NaLa2OsO6 (P21/c): theory against experiment

Volume. Calculations give 13.45 Å³/atom with DFT-HSE06, 13.82 Å³/atom with DFT-PBE and 13.46 Å³/atom with DFT-r2SCAN. Measurements give 13.38 Å³/atom (294 K, diffraction).

Curie-Weiss temperature. Calculations give -67 K with DFT-r2SCAN. In the lab it is -74 K (from the magnetic susceptibility).